DFT results

formula  space group  experiment  functional  calculated band gap [eV]
AgMgAsS3  P2_13  -  hybrid DFT (HSE06)  2.99
Gd2GaTaO7  Imma  -  DFT (r2SCAN)  3.41
LiAgSe  F-43m  -  hybrid DFT (HSE06)  1.20
chalcopyrite MgGeAs2  -  -  hybrid DFT (HSE06)  1.51
Mg24Pt15Zn10  R3m  -  DFT (r2SCAN)  0.00
Ca3Ga3Ge2NbO14  P321  -  hybrid DFT (HSE06)  5.21
PdAl16Ti7O40  Pmm2  -  hybrid DFT (HSE06)  3.13
Sr3(BO3)P  P63/mmc  -  hybrid DFT (HSE06)  2.95
CdZn2Sn3N6  I-4  -  hybrid DFT (HSE06)  0.99
β′-As2Te3  P21/m  As2Te3 (monoclinic, C2/m): band gap = 1.0 eV (0 K)  G0W0 with spin-orbit coupling  0.47
Y3Ga5O12  Ia-3d  optical gap = 5.5 eV (295 K, absorption onset)  hybrid DFT (HSE06)  5.35
Cs8Zr4Ti12O35Te  P1  -  G0W0 with spin-orbit coupling  4.18